First-principles data

GGA-PBEsol predicts that Nb4AlTe8 in F-43m (+3% biaxial strain in the (111) plane, other dimensions held) has a calculated energy band gap of 0.00 eV.

r2SCAN+rVV10 gives A15 V<sub>3</sub>Al (NM calculation) (remark: doubtful: it includes the strain energy of another functional's geometry) an energy relative to the ferromagnetically initialized configuration of 16.26 meV per V atom.

GGA-PBE predicts that BaZrS<sub>3</sub> (barium zirconium trisulfide) in P6<sub>3</sub>/mmc (using the BaZrSe<sub>3</sub> cell parameters) has a calculated energy band gap of 0.32 eV. In experiments on unstrained BaZrS3 (distorted perovskite, Pnma), the band gap is 1.83 eV (powder, diffuse reflectance and transmittance).

PBE+D3(BJ) gives InB<sub>2</sub>As<sub>3</sub> in P-6m2 a heat of formation of 0.40 eV atom⁻¹.

GGA-PBE predicts that MnFe<sub>4</sub>Pd<sub>2</sub>Ni<sub>3</sub> in P4mm (under uniaxial strain of +0.75% in the [100] direction) has a unit-cell edge length c of 17.85 Å, a ρ of 8.789 g/cm3, an average nearest-neighbor distance ⟨d<sub>NN</sub>⟩ of 2.560 Å, a minimum first-shell distance around Fe of 2.510 Å, a maximum first-shell bond length around iron of 2.690 Å and a mean transverse normal strain of -0.212 %.

GGA-PBEsol predicts that Cs<sub>2</sub>SnCdCl<sub>6</sub> in P4/mmm (using the Cs<sub>2</sub>SnGeCl<sub>6</sub> cell parameters) (remark: without LO-TO splitting) has a highest-frequency Γ mode without LO–TO splitting of 237 1/cm.

PBEsol+D3 predicts that ordered Sn<sub>0.8</sub>Ge<sub>0.2</sub>SSe in P3m1 (remark: doubtful: the gap is so narrow that the bands may be crossed or inverted) has a calculated energy band gap of 0.08 eV.

GGA-PBE predicts that wurtzite AlSb in P63mc (-2.4% biaxial strain in the (0001) plane) (remark: without LO-TO splitting) has a highest-frequency Γ mode without LO–TO splitting of 320 1/cm. Measurements on unstrained AlSb (F-43m) find a highest zone-centre phonon of 319 cm⁻¹ (infrared reststrahlen reflectivity).

vdW-DF2 gives NbMo<sub>3</sub>Se<sub>8</sub> in Pmm2 ((001) in-plane biaxial strain of -1.5%) (remark: doubtful) an average DOS within approximately ±0.4 eV of the Fermi level of 0.276 states/eV per atom.

SCAN predicts that Zr<sub>6</sub>TiTe<sub>2</sub> in P-62m has an average DOS within approximately ±0.2 eV of the Fermi level of 0.812 states/eV per atom.

GGA-PBE predicts that ordered SrHf<sub>0.5</sub>Ti<sub>0.5</sub>O<sub>3</sub> in Fm-3m ((001) in-plane biaxial strain of +1.6%) has an average in-plane stress (tensile positive) of 5.289 GPa.

vdW-DF-cx gives GeBi<sub>4</sub>Te<sub>7</sub> in P-3m1 ((0001) in-plane biaxial strain of +2%) a volume per atom of 33.9 A^3/atom.

GGA-PBE gives alpha′-Ag<sub>3</sub>In in Pm-3m a volume per atom of 19.0 A^3/atom. In the lab, it shows a volume of 17.79 Å³/atom (diffraction).

GGA-PBE gives ZrW<sub>3</sub>Si<sub>4</sub> in Pmm2 a heat of formation of -0.11 eV atom⁻¹.

rigid-ion Morse (force field) gives BaSc<sub>2</sub>Si<sub>2</sub>O<sub>8</sub> in P-3 (remark: doubtful: it relaxed to a cell whose proportions differ from the given one's by over 8%) an elastic stiffness coefficient c<sub>44</sub> of 20.87 GPa, a Poisson's ratio from the Hill-averaged bulk and shear moduli of 0.329, an isotropic aggregate V<sub>P</sub> of 5.470 km s⁻¹, a transverse elastic wave velocity in the polycrystal of 2.759 km s⁻¹ and a Debye temperature from elastic constants of 358.4 K.

GGA-PBEsol predicts that Li<sub>2</sub>Cu<sub>2</sub>NCl in Immm has a lattice parameter a of 3.985 Å, a b of 8.356 Å, a unit-cell edge length c of 11.42 Å, a ρ of 3.325 g/cm3, an average nearest-neighbor distance ⟨d<sub>NN</sub>⟩ of 1.933 Å and a minimum first-shell distance around Li of 1.992 Å.